Computed values

Crystal	Symmetry	System	Method	Modulus of rigidity (G) [GPa]	E-modulus [GPa]	experiment
TiRe	Pm-3m	-	DFT (PBEsol)	89	238	-
Zr2TiC2	C2/m	-	DFT (r2SCAN)	120	293	-
Fe2Ni5Al	P4/mmm	-	DFT (r2SCAN)	90	234	-
Ti3Co2Ga3	P63/mcm	-	DFT (PBEsol)	51	137	-
Cu2InGaTe4	I-4	-	r2SCAN+rVV10	24	64	-
Ba(N3)Cl	P21/m	-	DFT (r2SCAN)	19	49	-
Ti3AlC2	P63/mmc	-	DFT (r2SCAN)	139	326	shear modulus 124 GPa, Young's modulus 301 GPa (polycrystal, coarse-grained)
Ag2SnSe2S	Cmc21	-	DFT (r2SCAN)	12	33.3	-
Ni4Pd	I4/mmm	-	DFT (r2SCAN)	90	236	-
PrInO3	Pnma	-	r2SCAN+rVV10	66	175	-
CsCeS2	R-3m	-	r2SCAN+rVV10	23	59	-
Lu2Fe2Cl	P63/mmc	-	DFT (r2SCAN)	24	64	-
Na4ZnO3	Cc	non-spin-polarized	r2SCAN+U	20.8	55.1	-
HfTi5C5	C2/m	-	DFT (r2SCAN)	163	393	-
(SOF3)(PF6)	Pnma	-	r2SCAN+rVV10	10	26	-
Li6MoN4	P42/nmc	-	r2SCAN+rVV10	74	174	-
KCl	-	-	DFT (r2SCAN)	10	26	shear modulus 10.5 GPa (rocksalt), Young's modulus 24 GPa (single crystal, 298 K, forged)
Zn2Mn3O8	P63mc	-	r2SCAN+U	69	183	-
Ga4GeSb2Te	I-42m	-	r2SCAN+rVV10	34	85	-
MoO3	P4/nmm	-	r2SCAN+U	73	179	-
Ca2SeBr2	P-3m1	-	DFT (r2SCAN)	10	24	-
Cs2ZnTe	Fm-3m	-	r2SCAN+rVV10	6	17	-
ZrRhSn	P-62c	-	DFT (r2SCAN)	68	177	-
ordered Hg0.5Cd0.5Te	R3m	-	r2SCAN+rVV10	13	36	-
Fe2O3	Ia-3	-	DFT (r2SCAN)	77	204	Fe2O3 (R-3c): Young's modulus 228 GPa (298 K); Fe2O3 (trigonal, R-3c): shear modulus 93 GPa (polycrystal, 293 K, isotropic average from single-crystal data)
MnSe2O5	C2/c	-	r2SCAN+U	24	60	-
BaZn(CO3)2	R-3	-	r2SCAN+rVV10	27	74	-
ordered Cd0.75Zn0.25Se	P-43m	-	r2SCAN+rVV10	17	47	-
SrAu3Ge	P4/nmm	-	DFT (r2SCAN)	23	64	-
HfMoMn	Imma	-	DFT (r2SCAN)	73	191	-
ordered Mg0.8Hg0.2S	R3m	-	DFT (r2SCAN)	19	52	-
SrCaCl2F2	P4/nmm	-	r2SCAN+rVV10	31	79	-